| Compound | Space group | System | Functional | Remark | Cell volume per atom [Å³/atom] | experimental value |
|---|---|---|---|---|---|---|
| tetragonal SrPd2SiSb | #107 | - | SevenNet-0 (machine-learned potential) | - | 21 | - |
| TaSi | Immm | - | DFT-PBEsol | - | 16 | - |
| AuIn2 | C2/c | - | DFT-PBEsol | - | 22 | AuIn2 (Fm-3m): volume = 22.91 Å³/atom (diffraction) |
| rhombohedral sodium osmium fluoride (NaOsF6) | #148 | - | DFT-PBEsol | - | 14 | - |
| trigonal La2S2Te | #164 | - | DFT-PBEsol | - | 29 | - |
| tetragonal intermetallic NbRhIr2 | #123 | - | DFT-PBEsol | - | 14 | - |
| tetragonal NaAlGeO4 | #82 | - | DFT (r2SCAN) | - | 14 | - |
| rhombohedral cesium scandium sulfide (CsScS2) | #166 | - | DFT-PBEsol | - | 25 | - |
| LaSeO3F | P21/m | - | HISS | - | 19 | - |
| hexagonal cesium rubidium lanthanum oxide (CsRbLa2O4) | #187 | - | DFT-PBEsol | - | 20 | - |
| monoclinic Ag2HgSnS3Se | #8 | +2% uniaxial strain along [010] | PET-MAD-S 1.6 (machine-learned potential) | - | 26 | - |
| hexagonal intermetallic Sc3Ru2In3 | #189 | - | hybrid DFT (HSE06) | - | 20 | - |
| Cd2SnPbGe2P2As2 | P1 | +0.8% biaxial strain in the (100) plane | MACE-MPA-0 (machine-learned potential) | - | 25 | - |
| chalcopyrite CuInSe2 | #122 | +0.8% biaxial strain in the (110) plane | r2SCAN0 | - | 25 | unstrained CuInSe2 (I-42d): volume = 24.30 Å³/atom (293 K, diffraction) |
| orthorhombic intermetallic NaMgLa2 | #25 | - | HSEsol | - | 32 | - |
| trigonal B6P2AsSb3 | #156 | - | hybrid DFT (HSE06) | - | 15 | - |
| hexagonal ordered Mg0.75Zn0.25O | #187 | - | DFT (LDA) | - | 11 | - |
| LuInB2O6 | R-3 | - | OFR2 | - | 11 | - |
| monoclinic InGa3NAs3 | #6 | - | SevenNet-0 (machine-learned potential) | - | 22 | - |
| tetragonal ordered Ga0.5Al0.5N | #123 | +2% biaxial strain in the (100) plane | DFT-PBEsol | - | 9 | - |
| tetragonal strontium cadmium sulfide (SrCd3S4) | #123 | - | DFT-PBEsol | - | 22 | - |
| W3Sn | Pm-3n | - | PET-OMat-S (machine-learned potential) | - | 17 | - |
| cubic intermetallic PdAl2 | #225 | - | DFT (r2SCAN) | - | 17 | - |
| TaIrNiAl | R3m | - | MACE-MPA-0 (machine-learned potential) | doubtful | 14 | - |
| orthorhombic zirconium vanadium niobium nitride (ZrVNb2N4) | #25 | - | MACE-MPA-0 (machine-learned potential) | - | 11 | - |
| rhombohedral TlHF2 | #166 | - | vdW-DF3-opt2 | - | 20 | - |
| rhombohedral indium gallium aluminum arsenide (InGa3Al4As8) | #160 | - | PET-OMat-S (machine-learned potential) | - | 24 | - |
| trigonal GaAlNAs | #156 | at 3 GPa | r2SCAN+D3(BJ)-ATM | - | 16 | - |
| hexagonal intermetallic MgZrAu2 | #194 | - | r2SCAN+SOC | - | 19 | - |
| CaMgBi | I4/mmm | - | DFT-PBEsol | - | 28 | - |
| TiSiC2 | R3m | at 6 GPa | PET-OMat-S (machine-learned potential) | - | 12 | - |
| monoclinic YClBr2 | #12 | +2.25% biaxial strain in the (001) plane | HSE06+D3 | - | 37 | - |